Computed values

Compound  Space group  Case  Functional  Remark  Result  expt.
francisite (BiCu$_3$O$_2$(SeO$_3$)$_2$Cl)  -  r2SCAN-optimized structure  HSE06 hybrid DFT  on the structure from r²SCAN  ε$_∞$ 3.92  -
orthorhombic chromium(III) oxide chloride  Pmmn  -  r²SCAN+D3  -  calculated energy gap 1.56 eV  band gap 2.8 eV (bulk)
orthorhombic perovskite strontium metaplumbate  -  -  HSEsol  -  calculated E$_g$^dir 1.52 eV  band gap 1.76 eV (optical)
hexagonal ZrIrSn  P$\bar{6}$2c  -  r²SCAN+rVV10  -  lattice parameter a 7.325 Å; lattice parameter c 7.371 Å  a = 7.321, c = 7.322 Å (single crystal, single-crystal X-ray diffraction)